First-principles data

Formula & Space group & System & Functional & Remark & Result & lab value \\
\hline
ILa₂Ni₂ & P6̄m2 & - & LAK & - & density of states within about 0.2 eV of the Fermi level 0.895 states/eV per atom & - \\
Co₃PdSi₄ & R3 & biaxially strained by +1% in the (101̄0) plane & WC & - & density of states within about 0.2 eV of the Fermi level 0.431 states/eV per atom; energy relative to the unstrained cell 2.691 meV/atom; mean in-plane stress, positive in tension 3.556 GPa & - \\
ordered Cd₀.₅Zn₀.₅O & Pmc2₁ & uniaxially strained by +3% along [001], zero transverse strain & DFT (PBE) & - & energy relative to the unstrained cell 5.998 meV/atom; uniaxial stress, positive in tension 4.659 GPa & - \\
ordered In₁.₅Al₁.₅As₁.₅Sb₀.₅Bi & Cm & - & DFT (PBE) & - & density of states within about 0.4 eV of the Fermi level 0.131 states/eV per atom & - \\
Pb2LaNbO6 & Fm-3m & - & MACE-MPA-0 (machine-learned potential) & - & volume 16.3 Å³ per atom & - \\
ordered Hf₀.₅Zr₀.₅GeO₄ & C2/m & uniaxial strain ε = +0.5% along [010] & AM05 & - & electron effective mass 0.33 electron masses & - \\
ordered Sn₀.₅Ge₀.₅ & P6₃mc & biaxially strained by +1.2% in the (112̄0) plane & DFT (LDA) & - & volume 28.7 Å³ per atom & - \\
Se₈Sn₃Zr & R3̄m & - & DFT (PBEsol) & - & density 5.707 g/cm³; mean distance to the nearest neighbour 2.700 Å; lattice constant a 7.651 Å; lattice constant c 18.59 Å; mean distance from the Se site to its 3 nearest neighbours 2.714 Å & - \\
GaNbO4 & Cmmm & +1% biaxial strain in the (001) plane & DFT (PBE) & without LO-TO splitting & highest zone-center phonon 752 cm⁻¹ & - \\
beta-trisilicon tetranitride & - & - & HSE03 & - & theoretical smallest direct gap 5.687 eV & Si3N4 (c (cubic), Fd-3m): band gap = 4.8 eV \\
SiGe & P2/c & +4.5% biaxial strain in the (001) plane, other dimensions held & PET-MAD-S 1.6 (machine-learned potential) & - & energy relative to the unstrained cell 38.01 meV/atom; mean in-plane stress, positive in tension 7.172 GPa & - \\
BMn₃N₃ & P4/mmm & fixed Zn₃BN₃ cell & DFT (PBEsol) & - & magnetic moment 1.63 μB per atom & - \\
Al2VO5 & I41/amd & - & DFT (r2SCAN) & - & largest spin moment on one atom 0.970 μB & - \\
SSeSn & - & two-dimensional structure & DFT (r2SCAN) & doubtful & electron affinity 5.31 eV & - \\
S₆SnTi₂ & P3̄m1 & - & PBE+D3(BJ) & - & elastic constant C44 13.30 GPa & - \\
ZrGeO4 & Pmc21 & - & DFT (PBE) & - & volume 11.9 Å³ per atom & ZrGeO4 (I41/a): volume = 10.41 Å³/atom (diffraction) \\